Crystal & Symmetry & System & Method & Volume [Å³ per atom] & expt. \\
\hline
tetragonal CsBe$_{4}$As$_{3}$ & No. 123 & - & r2SCAN & 18.9 & - \\
trigonal La$_{3}$TiAl$_{2}$O$_{9}$ & No. 164 & +3% (11-20) biaxial strain & PBEsol & 11.5 & - \\
FeCoPd4Ni5 & Cm & -1.5% biaxial strain in the (001) plane & r2SCAN & 12.3 & - \\
orthorhombic BaPb$_{6}$ & No. 63 & - & PET-OMAD-S (machine-learned potential) & 35.9 & - \\
trigonal RuTi$_{2}$O$_{6}$ & No. 149 & +0.75% (0001) biaxial strain & PBEsol & 10.3 & - \\
rhombohedral YIrH$_{6}$ & No. 166 & - & PET-OMat-S (machine-learned potential) & 8.4 & - \\
orthorhombic Pb$_{3}$Sn$_{2}$SeTe$_{4}$ & No. 44 & - & PET-MAD-S 1.6 (machine-learned potential) & 33.1 & - \\
triclinic La$_{4}$PdPt$_{3}$Si$_{4}$ & No. 1 & ordered P1 structure & PET-OMat-S (machine-learned potential) & 22.4 & - \\
tetragonal La$_{2}$CuIrAs$_{2}$O$_{2}$ & No. 115 & - & MACE-MPA-0 (machine-learned potential) & 18.0 & - \\
Sn5S6 & R-3m & - & vdW-DF-cx & 23.7 & - \\
orthorhombic BaNiPb$_{2}$ & No. 63 & - & LDA & 26.4 & - \\
trigonal Sc$_{2}$Se & No. 164 & - & r2SCAN+rVV10 & 22.6 & - \\
monoclinic C$_{4}$HN$_{5}$ & No. 14 & 4 GPa & r2SCAN+D3(BJ) & 10.4 & C4HN5 (P21/c) at ambient pressure: volume 12.72 Å³/atom (200 K, diffraction) \\
tetragonal Li$_{5}$HCl$_{4}$ & No. 139 & - & PBEsol & 15.1 & - \\
orthorhombic Mn$_{7}$Ni & No. 47 & - & MEAM (force field) & 12.3 & - \\
TiWAlC & P-6m2 & -0.5% uniaxial strain along [1-100] & PBEsol & 13.2 & - \\
MgCd2Zn2O5 & F222 & - & r2SCAN & 13.5 & - \\
tetragonal V$_{2}$NbIr$_{3}$ & No. 123 & - & HSE06 & 14.2 & - \\
rhombohedral BaSrScBiO$_{6}$ & No. 146 & - & PBEsol & 14.2 & - \\
NiZnC4N4 & P42/mcm & at 9 GPa & PBEsol & 13.4 & - \\
M-fergusonite LuNbO$_{4}$ & - & - & HSE06 & 11.9 & - \\
tetragonal Na$_{2}$ZnSiSe$_{4}$ & No. 121 & - & r2SCAN & 26.0 & - \\
tetragonal CoPd$_{4}$Ni$_{2}$Cu & No. 99 & -1% (001) biaxial strain & PBEsol & 12.7 & - \\
monoclinic BeZnSe$_{2}$ & No. 6 & - & HSE06 & 19.9 & - \\
orthorhombic ordered PbS$_{0.75}$Se$_{0.25}$ & No. 25 & - & rev-vdW-DF2 & 26.8 & - \\
tetragonal CuAuInAlTe$_{4}$ & No. 82 & +1.6% (110) biaxial strain & optPBE-vdW & 32.1 & - \\
Au4Ga3Bi3 & P3m1 & -1% biaxial strain in the (0001) plane & MACE-MPA-0 (machine-learned potential) & 24.1 & - \\
cubic MnAl & No. 221 & -1.5% uniaxial strain parallel to [111] & CHGNet 0.3.0 (machine-learned potential) & 12.8 & - \\
hexagonal RhCu$_{7}$ & No. 187 & 10 GPa & GFN1-xTB (tight binding) & 13.7 & - \\
trigonal ordered Al$_{0.5}$Ga$_{0.5}$N & No. 156 & P3m1-ordered, unlike-pair fraction 38% & r2SCAN & 10.9 & - \\
tetragonal Rb$_{3}$RhO$_{4}$ & No. 139 & -1% uniaxial strain parallel to [100] & r2SCAN & 19.6 & - \\
BeCd2S2Se & I4mm & - & PBEsol & 18.6 & - \\